DFT results

Experimentally, MgO2 (Pa-3) has an optical gap of 4.41 eV (nanostructure, UV-Vis absorption).
Task: estimate the ωB97X result for In on the Mg site in magnesium peroxide (Pa-3, #205) (In doping level: 6.25%).
Answer: calculated largest spacing between adjacent energy levels near the Fermi level 9.043 eV, calculated energy gap between occupied and unoccupied states 9.043 eV, total magnetization of the cell 1 Bohr magnetons and largest local magnetic moment (spin contribution) 0.432 Bohr magnetons